Computed values

compound & symmetry & system & functional & remark & result & observed \\
\hline
h-BN & - & P63/mmc starting geometry & r2SCAN+rVV10 & - & volume 8.8 Å³ per atom & volume 9.04 Å³/atom (diffraction) \\
NaCs4NBr2 & R-3m & - & MACE-MPA-0 (machine-learned potential) & without LO-TO splitting & top optical phonon 125 cm⁻¹ & - \\
3R-NbSe$_2$ & R3m, no. 160 & -1.5% strain along [11$\bar{2}$0], no Poisson relaxation & optB88-vdW & - & lowest optical phonon at the zone centre (negative if imaginary) 127.4 cm⁻¹ & - \\
Cs2AuCl & Cmcm & -1.2% biaxial strain in the (001) plane & HSE06 hybrid DFT & - & theoretical smallest direct gap 1.137 eV; energy relative to the unstrained cell 0.753 meV/atom; mean in-plane stress, positive in tension -0.238 GPa & - \\
HfZnN$_2$ & I4$_1$/amd, no. 141 & - & DFT (PBEsol) & - & lowest optical phonon at the zone centre (negative if imaginary) -90.85 cm⁻¹; mean electronic relative permittivity 9.563; long-wavelength refractive index (mean over directions) 3.092 & - \\
ZrPd3Au2 & Cmmm & -2% biaxial strain in the (001) plane & HSE06 hybrid DFT & - & density of states within about 0.2 eV of the Fermi level 0.289 states/eV per atom; energy relative to the unstrained cell 9.569 meV/atom; mean in-plane stress, positive in tension -4.843 GPa & - \\
ZnCo$_4$Ti$_3$ & R$\bar{3}$m, no. 166 & - & r2SCAN+rVV10 & - & density of states within about 0.2 eV of the Fermi level 0.335 states/eV per atom; spin polarisation near the Fermi level 89.29 %; largest spin moment on one atom 1.119 μB & - \\
BaKAuF6 & C2 & - & r2SCAN meta-GGA & - & energy of formation -2.53 eV per atom & - \\
MgCa$_4$ & I4/m, no. 87 & - & HSE06 hybrid DFT & - & volume 39.4 Å³ per atom & - \\
Ti3Rh2Ag & P4/mmm & - & r2SCAN meta-GGA & - & spin polarisation near the Fermi level 4.88 %; largest spin moment on one atom 0.852 μB; Drude plasma energy (mean over directions) 3.972 eV; Drude plasma energy (in the basal plane) 4.335 eV; Drude plasma energy (along c) 3.123 eV; resistivity times mean free path, ρλ (mean over directions) 11.96 10⁻¹⁶ Ω m² & - \\
rhombohedral Al$_4$C$_3$ & - & uniaxial [11$\bar{2}$0] strain of +1.2% & PET-OMAD-S (machine-learned potential) & - & energy relative to the unstrained cell 1.268 meV/atom; uniaxial stress, positive in tension 2.928 GPa & - \\
Rb2KTeH & P4/mmm & - & DFT-LDA & - & hole mass (harmonic mean over directions) 0.621 m_e & - \\
baddeleyite-type HfO$_2$ & - & -1% isotropic strain within the (010) plane & r2SCAN meta-GGA & - & longest distance from Hf to its first shell of neighbours 2.215 Å; strain normal to the (010) plane 0.772 % & - \\
SrCa3Au2Sb2 & P-4m2 & - & HSE06 hybrid DFT & - & volume 27.6 Å³ per atom & - \\
Zn$_3$Rh$_2$IrZr$_3$ & P$\bar{6}$2m, no. 189 & - & MACE-MPA-0 (machine-learned potential) & without LO-TO splitting & top optical phonon 195 cm⁻¹ & - \\
ScCu2GaO4 & P-3m1 & +1.5% biaxial strain in the (0001) plane & r2SCAN meta-GGA & - & volume 12.2 Å³ per atom & - \\
beta-V2O5 & P21/m & +1.2% biaxial strain in the (001) plane & HSE06+D3(BJ) & - & volume 11.2 Å³ per atom & unstrained V2O5 (Pmmn): volume 12.91 Å³/atom (diffraction) \\
TiBiS2 & P-6m2 & on the lattice of TiBiSe2 & rSCAN & - & net moment 0.20 μB per atom & - \\
Li$_2$GeS$_3$ & Imm2, no. 44 & - & DFT (PBEsol) & without LO-TO splitting & top optical phonon 428 cm⁻¹ & - \\
CdZn$_2$Ti$_3$ & Cmmm, no. 65 & - & HSE06 hybrid DFT & doubtful & volume 16.7 Å³ per atom & - \\
Pb5STe4 & R3m & - & DFT (PBEsol) & doubtful: the gap is so narrow that the bands may be inverted & hole mass (harmonic mean over directions) 0.652 m_e & - \\
Ti$_2$Si$_3$C$_5$ & P3m1, no. 156 & - & DFT (PBEsol) & - & energy of formation -0.12 eV per atom & - \\
WAg$_3$O$_3$F$_3$ & R3, no. 146 & - & HSE06 hybrid DFT & without LO-TO splitting & top optical phonon 920 cm⁻¹ & - \\
LaNi4Al & Cmmm & - & SG4 & - & density of states within about 0.2 eV of the Fermi level 0.467 states/eV per atom & - \\